Computed values

## Li2UCl6 (P-31m), (0001) surface
DFT (r2SCAN) results
ionization energy: 6.68 eV

## Li2SrSnO4 (#121)
r2SCAN+rVV10 results
compression modulus: 84 GPa

## α-MnMoO4
r2SCAN+U results
maximum on-site magnetic moment: 4.16 μB
saturation magnetization: 0.00 T
energy change from FM to the most stable non-FM ordering: -4 meV per magnetic atom

## Fe2Co3Si (Cmmm)
DFT (r2SCAN) results
atomic volume: 11.2 A^3/atom

## Mg5In3 (#69)
DFT (r2SCAN) results
ρ_ph(300 K) along the most conductive axis: 6.61 micro-ohm cm

## (2 1 0) Nb6AlSb surface (#200)
DFT (r2SCAN) results
surface energy γ: 2.12 J/m²

## HoB6 (#221)
DFT (r2SCAN) results
formation energy: -0.44 eV per atom

## Hf4AlP (I422), (001) surface
DFT (r2SCAN) results
surface energy γ: 2.19 J/m²

## SrSc2O4 (Cmcm)
DFT (r2SCAN) results
crystallographic density D_x: 4.56 g cm⁻³
ΔE vs. competing phases: 32 meV per atom
atomization energy per atom: 6.65 eV per atom
observed: SrSc2O4 (Pnma): density 4.59 g/cm³

## SrMoO4 (#12)
hybrid DFT (HSE06) results
remark: without LO-TO splitting
highest Γ-point phonon frequency: 987 cm^-1
observed: SrMoO4 (I41/a): highest zone-centre phonon 888 cm⁻¹ (spontaneous Raman)

## Li7NbO6 (#146)
hybrid DFT (HSE06) results
atomic volume: 9.1 A^3/atom

## NdYCl3 (C2/m)
r2SCAN+rVV10 results
atomic volume: 27.0 A^3/atom

## chromatite (CaCrO4)
HSE06, on the structure from r2SCAN results
HSE06 electronic dielectric constant: 3.26

## AgInSiS4 (#82)
DD-RSH-CAM with spin-orbit coupling results
computed band gap E_g: 3.62 eV

## Al2MoO6 (#136), gap: G0W0
G0W0 from r2SCAN results
computed E_g^dir (G0W0, no excitonic effects): 2.49 eV

## Ba6Bi3O (Cmc21), (111) surface
DFT (PBEsol) results
surface energy γ: 0.36 J/m²

## Sc2Ni2Sn (#127)
DFT (r2SCAN) results
logarithmic average phonon frequency ω_log in r2SCAN: 16.2 meV
defect-free London length λ_L with the r2SCAN functional: 54 nm
r2SCAN superconducting coherence length in the clean limit: 734 nm
r2SCAN product λ⟨ω²⟩ of EPC constant and mean square phonon frequency: 162 meV²

## Cs2Hf3Se6 (#12)
r2SCAN+rVV10, from the Fermi surface results
⟨ω_p⟩: 3.06 eV

## ZnIn2S4 (#160)
phonons at Γ and the response to a field (r2SCAN+rVV10) results
relative permittivity ε_r (static, AMSET input): 12.0
polar phonon effective energy ħω_eff: 32 meV

## MgNi3B4O10 (#1)
r2SCAN+U results
crystallographic density D_x: 3.97 g cm⁻³
ΔE vs. competing phases: 4 meV per atom

## Y4AlN3 (P63/mmc)
r2SCAN, from the Fermi surface results
⟨ω_p⟩: 3.46 eV

## NiCu2Zn (#123)
DFT (r2SCAN) results
r2SCAN resistivity of a square wire of width 8 nm at 300 K: 16.0 micro-ohm cm

## CaCr4C4 (#87)
DFT (r2SCAN) results
formation energy: -0.07 eV per atom

## Ga4SnO8 (#12)
r2SCAN+rVV10 results
atomic volume: 11.4 A^3/atom